Computed values

beta-K2SO4-type Cs2SeO4 by r2SCAN => calculated band gap 4.91 eV
ThAsTe (P4/nmm) by r2SCAN+rVV10 => shear modulus 38.9 GPa, Young's modulus 101 GPa
(101) Mg2HgTe3 surface (Cc) by r2SCAN => surface energy 0.30 J/m²
RbSrBr3 (Cmcm) by HSE06 => calculated band gap 5.67 eV
Ti2CrPd (Fm-3m) by r2SCAN => bulk modulus 177 GPa
ScTe2 (Immm) by r2SCAN+rVV10 => calculated band gap 0.00 eV
Co2Sn (Cmcm) by r2SCAN => volume 13.8 Å³ per atom [measured: Co2Sn (P63/mmc): volume 12.62 Å³/atom (diffraction)]
BeZnSi2P4 (I-4) by r2SCAN+rVV10 => net moment 0.00 μB per atom
NaPd5Si2 (Immm) by r2SCAN => energy of formation -0.54 eV per atom
Cu2VO5 (Pnnm) by HSE06 => calculated band gap 1.96 eV
Hf2Co3Ni4 (C2/m), double counting: fixed, kelvin: 600 by r2SCAN+DMFT at 600 K with a fixed double counting => magnetic ions' share of the states at the poorer edge of the gap by DMFT, taken as 0 if there is no gap or a wide band sets it 0.00 %
Sb8Se9S3 (P-1) by AMSET (on r2SCAN's bands) => mobility of electrons in the cell 36.1 cm²/(V s), mobility of holes in the cell 9.8 cm²/(V s)
(11-20) Ag6CrF12 surface (R-3) by r2SCAN => work function 6.35 eV
(211) V2RuB2 surface (P4/mbm) by r2SCAN => surface energy 3.02 J/m²
KMo3S3 (P63/m) by r2SCAN => density 4.68 g/cm³, energy above competing phases -85 meV/atom, cohesive energy 4.75 eV/atom
TlAl(CO3)2 (R-3) by r2SCAN => net moment 0.00 μB per atom